Within PBEsol, CuAl2Se3I (space group Cm) is found to have a bulk modulus B of 42 GPa.
α-quartz SiO2 (space group P3221) was studied in r²SCAN, where its C44 equals 59.43 GPa, its longitudinal wave velocity of the polycrystalline aggregate equals 6.087 km/s, its transverse elastic wave velocity in the polycrystal equals 4.109 km/s and its Debye temperature Θ_D from the average sound velocity equals 572.9 K. Measurements on SiO2 (P3221) find a C44 of 57.94 GPa (quartz, single crystal, constant electric field), a longitudinal speed of sound of 6.05 km/s (quartz), a transverse speed of sound of 4.09 km/s (295 K, Voigt-Reuss-Hill average of measured elastic constants) and a Debye temperature of 560 K (quartz, single crystal, low-temperature limit).